With GFN1-xTB (tight binding), we obtain for ordered Ge1.5Si1.5C (Pmm2) (-1.2% strain applied along the [001] axis) a calculated smallest direct gap of 0.377 eV. Calculations on α-PbO2-type GeO2 (Pbcn) (-1% biaxial strain in the (010) plane) with r2SCANh yield a calculated smallest direct gap of 3.980 eV. In the lab, unstrained GeO2 (rutile, P42/mnm) shows a band gap of 4.68 eV. Calculations on C4H12F4O2Se2Pb2 (P-1) (external pressure of 4.5 GPa) with LDA yield a calculated smallest direct gap of 3.656 eV. With evGW@r2SCAN, we obtain for LaGaWO6 (P312) a calculated smallest direct gap of 5.329 eV. With HSE06, we obtain for Mg2RuH6 (Fm-3m) (+2% uniaxial strain along [111], other dimensions held) a calculated smallest direct gap of 4.530 eV, an energy relative to the unstrained cell of 1.296 meV/atom and a uniaxial stress, positive in tension of 2.965 GPa. With HSE06, we obtain for ordered K0.5Na0.5NbS3 (Pmm2) a calculated smallest direct gap of 1.092 eV. Calculations on La2CAt2 (P-3m1) with WC yield a calculated smallest direct gap of 0.285 eV. Calculations on carbon dioxide (Pnma) with DD-RSH-CAM yield a calculated smallest direct gap of 12.55 eV. Calculations on Ga4Al3P6As (R3m) (under biaxial strain of +1% in the (10-10) plane, other dimensions fixed) with HSE06 yield a calculated smallest direct gap of 2.433 eV. With HSE06, we obtain for GaAlSbAs (Pmm2) a calculated smallest direct gap of 1.007 eV and a median energy of the optical transitions of 4.328 eV. With LDA, we obtain for Li2NaTaSe2S2 (Fmm2) a calculated smallest direct gap of 2.460 eV. Calculations on 2H-YCuO2 (P63/mmc) (-2.4% biaxial strain in the (10-10) plane) with GW (G0W0 from HSE06) yield a calculated smallest direct gap of 4.217 eV. With r2SCAN, we obtain for cadmium silicon phosphide (P-4m2) a calculated smallest direct gap of 0.830 eV. When CdSiP2 (I-42d) is measured, the smallest direct gap is 2.71 eV (300 K, reflectance spectra). Calculations on C20H10I8O4 (P-1) with r2SCAN+D3(BJ) yield a calculated smallest direct gap of 2.079 eV. With HSE06, we obtain for K2PdS2 (Pbam) a calculated smallest direct gap of 2.727 eV. Calculations on InS (I4/mmm) (at 1.5 GPa) with LAK yield a calculated smallest direct gap of 1.927 eV. In the lab, InS (Pnnm) at ambient pressure shows a smallest direct gap of 2.45 eV (single crystal, 290 K, electroreflectance). With LAK, we obtain for ordered Mg0.75Zn0.25Ge0.5Si0.5O3 (P1) a calculated smallest direct gap of 4.018 eV. Calculations on vacancy-ordered double perovskite cesium hexachloroplatinate (+1.6% [110] uniaxial strain, lateral dimensions fixed) with vdW-DF3-opt1 yield a calculated smallest direct gap of 1.751 eV. In experiments on unstrained Cs2PtCl6 (Fm-3m), the optical gap is 2.16 eV (powder). Calculations on silicon carbide (P3m1) (biaxial ε_∥ = -1%, (11-20) plane) with MGGAC yield a calculated smallest direct gap of 3.619 eV. In experiments on unstrained SiC (cubic, F-43m), the smallest direct gap is 6.0 eV (300 K). With PBEsol, we obtain for ordered LiTaSe0.5Te1.5 (P3m1) (external pressure of 2 GPa) a calculated smallest direct gap of 0.948 eV. Calculations on NaGaAsH (P6_3mc) with DD-RSH-CAM yield a calculated smallest direct gap of 2.300 eV. Calculations on ordered Rb2Zr0.5Ti0.5Bi2 (I222) with r2SCAN yield a calculated smallest direct gap of 0.428 eV. With HSE12s, we obtain for LaFCl2 (P63/mmc) (-0.8% biaxial strain in the (0001) plane) a calculated smallest direct gap of 6.145 eV. Calculations on RbSrRhF6 (F-43m) with LDA yield a calculated smallest direct gap of 2.057 eV.